In the lab, unstrained AgCNS (Pnnm) shows a volume of 20.16 Å³/atom (diffraction). Calculations on orthorhombic AgCNS (space group Pnnm) (+2% biaxial strain parallel to (001)) with PBEsol yield a V/N of 20 Å3/atom.
Experimentally, CClN (Pmmn) at ambient pressure has a volume of 21.63 Å³/atom (diffraction). With optB88-vdW, we obtain for CClN (space group Pmmn) (at a pressure of 1.5 GPa) a V/N of 17 Å3/atom.
Calculations on Lu<sub>2</sub>TaN<sub>3</sub>O (space group Immm) with HISS yield a V/N of 13 Å3/atom.
With r2SCAN, we obtain for ordered In<sub>0.5</sub>Ga<sub>0.5</sub>N (space group Cmmm) a V/N of 12 Å3/atom.
Calculations on NaInHfF<sub>6</sub> (space group P312) (+1% biaxial strain parallel to (10-10)) with PBEsol yield a V/N of 18 Å3/atom.
Calculations on MnTiF<sub>6</sub> (space group P-1) with r2SCAN yield a V/N of 14 Å3/atom.
With PBEsol, we obtain for La3Co2Zn2 (space group C2/m) a V/N of 22 Å3/atom.
In experiments on unstrained C2H4O2SSe (Pc), the volume is 11.87 Å³/atom (173 K, diffraction). Calculations on C2H4O2SSe (space group Pc) (-3% uniaxial strain along [010]) with HSE06+D3 yield a V/N of 12 Å3/atom.
With r2SCAN, we obtain for MnCoB<sub>2</sub> (space group Pmc2<sub>1</sub>) (at a pressure of 4 GPa) a V/N of 8 Å3/atom.
Calculations on RbMnP (space group P4/nmm) with LDA (remark: doubtful: this method may have relaxed the cell to another structure than the given one) yield a V/N of 25 Å3/atom.
With r2SCAN, we obtain for V2InGe (space group P4/mmm) a V/N of 16 Å3/atom.
Calculations on Tl5Br4I (space group C2/m) (+1.5% biaxial strain in the (001) plane) with PBEsol yield a V/N of 37 Å3/atom.
With r2SCAN, we obtain for Nb<sub>2</sub>Mo<sub>5</sub> (space group C2/m) (-3% biaxial strain parallel to (001)) a V/N of 16 Å3/atom.
Calculations on monoclinic Cu<sub>2</sub>SiS<sub>3</sub> (at a pressure of 5 GPa) with r²SCAN0 yield a V/N of 17 Å3/atom.
Calculations on Pt<sub>4</sub>Cu<sub>3</sub>AgSb<sub>8</sub> (space group P-3m1) with MACE-MPA-0 (machine-learned potential) yield a V/N of 21 Å3/atom.
With TPSS, we obtain for Y<sub>5</sub>InN<sub>6</sub> (space group P2/m) a V/N of 14 Å3/atom.
With PBEsol, we obtain for Ir<sub>7</sub>Al<sub>3</sub> (space group C2/m) (-1% biaxial strain parallel to (010)) a V/N of 14 Å3/atom.
With r2SCAN, we obtain for Zr<sub>2</sub>CuGa<sub>3</sub> (space group R-3m) a V/N of 16 Å3/atom.
Calculations on CaCu<sub>2</sub>O<sub>3</sub> (space group Pmmn) (+1% biaxial strain parallel to (001)) with r²SCAN+D3(BJ)-ATM yield a V/N of 12 Å3/atom.
Experimentally, Ca3SiO (Pnma) has a volume of 20.98 Å³/atom (diffraction). With r2SCAN, we obtain for cubic antiperovskite Ca<sub>3</sub>SiO a V/N of 21 Å3/atom.
In experiments on unstrained HfN (Fm-3m), the volume is 11.53 Å³/atom (diffraction). Calculations on rocksalt HfN (space group Fm-3m) (+2.4% strain applied along the [111] axis) with HSE06 yield a V/N of 12 Å3/atom.
With rev-vdW-DF2, we obtain for 2H-WTe<sub>2</sub> (-1.5% strain applied along the [11-20] axis) a V/N of 25 Å3/atom.
Calculations on Pb4CdS2Te3 (space group Cm) with r2SCAN yield a V/N of 31 Å3/atom.
With MACE-MPA-0 (machine-learned potential), we obtain for La<sub>2</sub>RuTiO<sub>6</sub> (space group P4/mmm) a V/N of 13 Å3/atom.
With LAK, we obtain for CaTaNO2 (space group I4/mcm) a V/N of 12 Å3/atom.
Calculations on LaFCl<sub>2</sub> (space group P6<sub>3</sub>/mmc) (+1.6% biaxial strain parallel to (0001)) with r²SCAN+D3(BJ) yield a V/N of 24 Å3/atom.
Calculations on Ag7Pb3 (space group C2/m) with r2SCAN yield a V/N of 21 Å3/atom.
With r2SCAN, we obtain for Rb<sub>2</sub>NaCoH<sub>6</sub> (space group P-3m1) a V/N of 17 Å3/atom.
Calculations on NbRu<sub>4</sub>Al<sub>3</sub> (space group P4/mmm) with PBEsol yield a V/N of 14 Å3/atom.
Calculations on Mn<sub>2</sub>Pt<sub>3</sub>Ni<sub>2</sub> (space group Cm) with PBEsol yield a V/N of 13 Å3/atom.
Calculations on Pb<sub>4</sub>GeSe<sub>4</sub>Te (space group R3m) with PET-OMAD-S (machine-learned potential) yield a V/N of 28 Å3/atom.
With r²SCAN+rVV10, we obtain for SnSTe (space group Pm) (Pm chemical order, 43% hetero-pairs) a V/N of 28 Å3/atom.